Task: estimate the r2SCAN+U result for rosiaite-type manganese(II) antimonate.
Answer: net magnetic moment μ 0.00 Bohr magnetons per atom
Experimentally, MnSb2O6 (P-31m) has a saturation moment per atom of 0.5444 μB (powder, in a saturating field, 2.4 K, pulsed-field magnetisation up to 25 T).

Q: What does r²SCAN give for TiNbS4 (Pmma) (remark: the magnetic order is undecided)?
A: The net magnetic moment μ is 0.17 Bohr magnetons per atom.